2H-WSe2 [No. 194] by r2SCAN+rVV10 => lattice parameter a 3.305 Å, cell length c 13.17 Å, volumetric mass density 9.112 g/cm³, mean nearest-neighbour (NN) spacing 2.534 Å [experiment: a = 3.29, c = 12.97 Å (diffraction), density 9.2 g/cm³]
polar orthorhombic HfO2 [No. 29], uniaxially strained by -1.5% along [001] by r2SCAN => lattice parameter a 5.237 Å, unit cell dimension b 5.027 Å, cell length c 4.962 Å, volumetric mass density 10.70 g/cm³, mean nearest-neighbour (NN) spacing 2.051 Å, smallest first-neighbour distance of oxygen 2.025 Å [experiment: unstrained HfO2 (phase not stated): density 10.2 g/cm³]
WZ InP by r2SCAN => lattice parameter a 4.168 Å, cell length c 6.843 Å, volumetric mass density 4.704 g/cm³, mean nearest-neighbour (NN) spacing 2.555 Å, smallest first-neighbour distance of indium 2.555 Å, longest In bond length in the first coordination shell 2.563 Å [experiment: InP (F-43m): density 4.79 g/cm³ (300 K); InP (P63mc): a = 4.142, c = 6.801 Å (nanostructure, X-ray diffraction)]
ZnCdO2 [P4/mmm] by r2SCAN => lattice parameter a 3.201 Å, cell length c 4.515 Å, volumetric mass density 7.528 g/cm³, mean nearest-neighbour (NN) spacing 2.257 Å, smallest first-neighbour distance of zinc 2.257 Å, longest Zn bond length in the first coordination shell 2.264 Å
Sc3RuAg2 [No. 123], uniaxially strained by +1% along [001] by r2SCAN => lattice parameter a 3.277 Å, cell length c 10.47 Å, volumetric mass density 6.673 g/cm³, mean nearest-neighbour (NN) spacing 2.865 Å, smallest first-neighbour distance of silver 2.958 Å, longest Ag bond length in the first coordination shell 3.677 Å
BaLaN [No. 129] by PBEsol => lattice parameter a 4.550 Å, cell length c 8.753 Å, volumetric mass density 5.319 g/cm³, mean nearest-neighbour (NN) spacing 2.855 Å, mean La–neighbor distance (4 nearest neighbors) 2.430 Å
Sr2AlAsO6 [No. 225] by r2SCAN => lattice parameter a 7.543 Å, volumetric mass density 5.774 g/cm³, mean nearest-neighbour (NN) spacing 2.018 Å
GaAlAs2 [P3m1] by PBEsol => lattice parameter a 4.001 Å, cell length c 6.585 Å, volumetric mass density 4.485 g/cm³, mean nearest-neighbour (NN) spacing 2.454 Å
BI3 [No. 176], at a pressure of 8 GPa by HSE06+D3 => lattice parameter a 6.335 Å, cell length c 6.231 Å, volumetric mass density 6.004 g/cm³, mean nearest-neighbour (NN) spacing 2.080 Å, smallest first-neighbour distance of boron 2.080 Å, longest B bond length in the first coordination shell 2.080 Å [experiment: BI3 (P63/m) at ambient pressure: a = 6.997, c = 7.261 Å (diffraction), density 3.96 g/cm³ (298 K)]
InAlPSb [No. 115] by r2SCAN => lattice parameter a 4.251 Å, cell length c 12.09 Å, volumetric mass density 4.477 g/cm³, mean nearest-neighbour (NN) spacing 2.550 Å
Cs2CaCl2I2 [I4/mmm] by r2SCAN => lattice parameter a 5.485 Å, cell length c 19.15 Å, volumetric mass density 3.634 g/cm³, mean nearest-neighbour (NN) spacing 3.138 Å, mean Cl–neighbor distance (2 nearest neighbors) 2.743 Å
SrCaPt3Zn [No. 160], at a pressure of 20 GPa by r2SCAN => lattice parameter a 5.402 Å, cell length c 11.97 Å, volumetric mass density 12.82 g/cm³, mean nearest-neighbour (NN) spacing 2.670 Å, smallest first-neighbour distance of platinum 2.530 Å, longest Pt bond length in the first coordination shell 3.090 Å
ilmenite-type MgGeO3, uniaxially strained by -3% along [0001] by r2SCAN => lattice parameter a 4.969 Å, cell length c 13.34 Å, volumetric mass density 5.064 g/cm³, mean nearest-neighbour (NN) spacing 1.888 Å, smallest first-neighbour distance of oxygen 1.859 Å, longest O bond length in the first coordination shell 2.147 Å [experiment: MgGeO3 (ilmenite, R-3): a = 4.936, c = 13.76 Å (high-pressure form); unstrained MgGeO3 (ilmenite, R-3): density 4.97 g/cm³]
IrNi4Zn5 [No. 123] by r2SCAN => lattice parameter a 2.924 Å, cell length c 14.02 Å, volumetric mass density 10.45 g/cm³, mean nearest-neighbour (NN) spacing 2.485 Å
In2Ga2AsSb3 [No. 6] by r2SCAN => lattice parameter a 7.254 Å, unit cell dimension b 4.377 Å, cell length c 7.629 Å, volumetric mass density 5.548 g/cm³, mean nearest-neighbour (NN) spacing 2.628 Å, β (conventional cell) 90.18 degrees
Rb2CaMgSb2 [No. 115] by r2SCAN => lattice parameter a 5.120 Å, cell length c 8.570 Å, volumetric mass density 3.539 g/cm³, mean nearest-neighbour (NN) spacing 3.316 Å
Pd3CoAg2 [No. 123] by r2SCAN => lattice parameter a 2.811 Å, cell length c 11.50 Å, volumetric mass density 10.85 g/cm³, mean nearest-neighbour (NN) spacing 2.702 Å, mean Co–neighbor distance (12 nearest neighbors) 2.666 Å
ScRhTe [No. 216] by r2SCAN => lattice parameter a 6.276 Å, volumetric mass density 7.400 g/cm³, mean nearest-neighbour (NN) spacing 2.718 Å, mean Te–neighbor distance (4 nearest neighbors) 2.718 Å
InAl3P2As2 [No. 160] by r2SCAN => lattice parameter a 4.019 Å, cell length c 39.38 Å, volumetric mass density 3.685 g/cm³, mean nearest-neighbour (NN) spacing 2.415 Å, smallest first-neighbour distance of indium 2.507 Å, longest In bond length in the first coordination shell 2.633 Å
Mg2AuGaSe4 [No. 121], at a pressure of 8 GPa by HSE06 => lattice parameter a 5.787 Å, cell length c 10.86 Å, volumetric mass density 5.763 g/cm³, mean nearest-neighbour (NN) spacing 2.403 Å, smallest first-neighbour distance of magnesium 2.466 Å, longest Mg bond length in the first coordination shell 2.466 Å
Zr4Sn2CN [No. 164] by r2SCAN => lattice parameter a 3.342 Å, cell length c 14.62 Å, volumetric mass density 7.377 g/cm³, mean nearest-neighbour (NN) spacing 2.493 Å
W2MoS5Te [Cm] by r2SCAN+D3(BJ) => lattice parameter a 15.96 Å, unit cell dimension b 3.233 Å, cell length c 7.518 Å, volumetric mass density 7.096 g/cm³, mean nearest-neighbour (NN) spacing 2.433 Å, β (conventional cell) 114.9 degrees
Zr3Pd2Zn [P4mm] by r2SCAN => lattice parameter a 3.290 Å, cell length c 10.25 Å, volumetric mass density 8.264 g/cm³, mean nearest-neighbour (NN) spacing 2.804 Å
SrThBr6 [No. 148], (0001) plane strained biaxially by -1% by r2SCAN => lattice parameter a 7.136 Å, cell length c 20.47 Å, volumetric mass density 4.411 g/cm³, mean nearest-neighbour (NN) spacing 2.874 Å, smallest first-neighbour distance of thorium 2.848 Å, longest Th bond length in the first coordination shell 2.848 Å